Calculated properties

Crystal & Space group & System & Method & Volume per atom [A^3/atom] & measured \\
\hline
selenium trioxide & P-421c, #114 & at 6 GPa & SevenNet-l3i5+D3(BJ) (machine-learned potential) & 12 & SeO3 (P-421c) at ambient pressure: volume 15.32 Å³/atom (diffraction) \\
AuCuSb2O2Se2 & P-4m2 & - & GGA-PBEsol & 17 & - \\